First-principles data

DFT-PBEsol predicts that Fe$_5$Co$_3$Ni$_2$ (space group Cmmm) (+2% equibiaxial strain in (001), other strain components zero) has a mean distance to the nearest neighbour of 2.480 Å, a shortest distance from Co to its first shell of neighbours of 2.474 Å and a longest distance from Co to its first shell of neighbours of 2.612 Å.

DFT-PBEsol predicts that cubic strontium titanium trioxide (uniaxial strain ∥ [111]: +1.5%) has an energy relative to the unstrained cell of 2.229 meV/atom and a uniaxial stress, positive in tension of 4.118 GPa.

DFT-PBEsol predicts that Mn3Co3Sn2 (space group Amm2) (-1% biaxial strain in the (001) plane) has a net moment of 1.35 μB per atom.

DFT-PBE predicts that K2AgCoF6 (space group Fm-3m) (+1% biaxial strain in the (001) plane) has a volume of 15.9 Å³ per atom.

DFT-PBE predicts that La$_2$PbSnO$_6$ (space group R$\bar{3}$) has a hole mass (harmonic mean over directions) of 1.944 m_e, a shear modulus (Hill average) of 40.21 GPa, a Young's modulus (Hill average) of 104.2 GPa, an elastic constant C11 of 182.0 GPa and an elastic constant C12 of 90.84 GPa.

DFT-r2SCAN gives AuTe2I (space group Pmma) (+1.5% uniaxial strain along [001], other dimensions held) an energy relative to the unstrained cell of 1.159 meV/atom and a uniaxial stress, positive in tension of 0.790 GPa.

When BN (P63/mmc) is measured, the formation enthalpy is -254 kJ/mol, or -1.32 eV/atom (hexagonal (graphite-like)). PET-OMat-S (machine-learned potential) predicts that hexagonal boron nitride (remark: doubtful: it includes the strain energy of another functional's geometry) has an energy of formation of -1.31 eV per atom.

PW91 gives Mg2Zn4SSe5 (space group P3m1) (+1.6% biaxial strain in the (0001) plane) a theoretical smallest direct gap of 1.461 eV.

DFT-PBEsol predicts that Sc$_6$InN$_7$ (space group R$\bar{3}$m) (under uniaxial strain of -3% in the [11$\bar{2}$0] direction, other dimensions fixed) has a mean distance to the nearest neighbour of 2.209 Å, a shortest distance from N to its first shell of neighbours of 2.191 Å and a longest distance from N to its first shell of neighbours of 2.301 Å.

DFT (LDA) gives LuNbO$_2$Se$_2$ (space group P$\bar{4}$m2) (P = 2 GPa) a lattice constant a of 3.482 Å, a lattice constant c of 8.815 Å, a density of 7.112 g/cm³, a mean distance to the nearest neighbour of 2.235 Å, a shortest distance from Se to its first shell of neighbours of 2.417 Å and a longest distance from Se to its first shell of neighbours of 2.417 Å.

PET-OMat-S (machine-learned potential) predicts that In2Al3As5 (space group R3m) has a shear modulus (Hill average) of 32.22 GPa, a Young's modulus (Hill average) of 81.55 GPa, a Poisson's ratio (Hill average) of 0.266, a Vickers hardness (empirical estimate) of 4.865 GPa, a longitudinal speed of sound in a polycrystal of 4.788 km/s and a transverse speed of sound in a polycrystal of 2.705 km/s.

r2SCAN+rVV10 gives Sn$_5$SSe$_5$Te$_4$ (space group P3m1) (remark: doubtful: it includes the strain energy of another functional's geometry) an energy of formation of -0.29 eV per atom.

PBE0 gives MgZn$_2$S$_3$ (space group P3m1) (+3% equibiaxial strain in (0001), other strain components zero) a theoretical band gap of 4.13 eV.

DFT-PBE gives AuSi$_4$ (space group Ccce) (P = 2.5 GPa) a density of states at the Fermi level of 0.394 states/eV per atom.

DFT-PBEsol gives TaPO$_5$ (space group C2/c) (under biaxial strain of -2.4% in the (100) plane) a theoretical smallest direct gap of 3.710 eV.

PET-OMat-S (machine-learned potential) gives LiLaBi$_2$ (space group P4/nmm) (uniaxial strain ∥ [110]: +0.75%) a volume of 28.9 Å³ per atom.

DFT-PBEsol predicts that Li$_2$FeP$_2$S$_6$ (space group P312) (under biaxial strain of +0.5% in the (0001) plane) has a strain normal to the (0001) plane of -0.299 %.

r2SCAN+rVV10 gives ScAg$_2$ (space group I4/mmm) a density of states within about 0.2 eV of the Fermi level of 0.382 states/eV per atom.

DFT (LDA) gives lead(II) zirconate (PbZrO$_3$) (space group P4mm) (-2.25% equibiaxial strain in (001), other strain components zero) an energy relative to the unstrained cell of 16.00 meV/atom and a mean in-plane stress, positive in tension of -8.475 GPa.

DFT-PBEsol predicts that a two-dimensional (2D) nanosheet of gallium monosulfide (GaS) has an ionization potential of 6.24 eV.

r2SCAN+rVV10 gives Ge$_2$Sb$_2$STe$_4$ (space group R3m) a hole mass (harmonic mean over directions) of 0.537 m_e.

DFT-r2SCAN predicts that yttrium orthoniobate (YNbO$_4$) (space group P2/c) has a lowest optical phonon at the zone centre (negative if imaginary) of 138.6 cm⁻¹.

DFT-PBEsol gives Nb$_2$Se$_5$ (space group Pbam) (P = 2 GPa) a theoretical band gap of 0.00 eV.

MACE-MPA-0 (machine-learned potential) predicts that Na$_2$Ti$_2$Sb$_2$O (space group I4/mmm) (under biaxial strain of +2.4% in the (001) plane) has an energy relative to the unstrained cell of 9.848 meV/atom and a mean in-plane stress, positive in tension of 3.054 GPa.

DFT (LDA) gives Co$_3$Au$_3$Sn$_2$ (space group R3m) (P = 4 GPa) a lattice constant a of 4.071 Å, a lattice constant c of 26.40 Å, a density of 13.22 g/cm³, a mean distance to the nearest neighbour of 2.530 Å, a shortest distance from Sn to its first shell of neighbours of 2.526 Å and a longest distance from Sn to its first shell of neighbours of 2.978 Å.

rigid-ion Morse (force field) gives Ba2ZrTiO6 (space group P4mm) (+2% uniaxial strain along [100], other dimensions held) (remark: doubtful) an energy relative to the unstrained cell of 5.110 meV/atom and a uniaxial stress, positive in tension of 5.812 GPa.

rev-vdW-DF2 gives V2WMoTe8 (space group P-6m2) an energy of formation of -0.22 eV per atom.

DFT-PBEsol gives MnP-type nickel monosilicide (space group Pnma) (under biaxial strain of -0.8% in the (010) plane) a density of states within about 0.2 eV of the Fermi level of 0.245 states/eV per atom and a mean in-plane stress, positive in tension of -1.308 GPa.

revTPSS predicts that Hg$_4$Te$_3$Se (space group P$\bar{4}$3m) has an energy of formation of -0.11 eV per atom.

DFT-r2SCAN gives IrPt (space group R$\bar{3}$m) a lattice constant a of 2.767 Å, a lattice constant c of 13.38 Å, a density of 21.74 g/cm³, a mean distance to the nearest neighbour of 2.744 Å, a shortest distance from Ir to its first shell of neighbours of 2.744 Å and a longest distance from Ir to its first shell of neighbours of 2.767 Å.

DFT-PBE predicts that Hf$_2$TiVO$_8$ (space group P$\bar{4}$2m) has an energy of formation of -3.08 eV per atom.

As measured, Y2O3 (Ia-3) has a Poisson's ratio of 0.29 (Raytran commercial grade), a longitudinal speed of sound of 6.88 km/s (at room temperature, by a pulse-echo method, on a polycrystal) and a transverse speed of sound of 3.712 km/s (polycrystal, 99.7% dense, ultrasonic). As measured, Y2O3 (cubic, Ia-3) has a Debye temperature of 465 K (single crystal). DFT-PBE gives hexagonal yttrium sesquioxide (space group P$\bar{3}$m1) an elastic constant C33 of 172.1 GPa, an elastic constant C44 of 77.14 GPa, a Poisson's ratio (Hill average) of 0.362, a longitudinal speed of sound in a polycrystal of 6.017 km/s, a transverse speed of sound in a polycrystal of 2.799 km/s and an elastic Debye temperature of 391.6 K.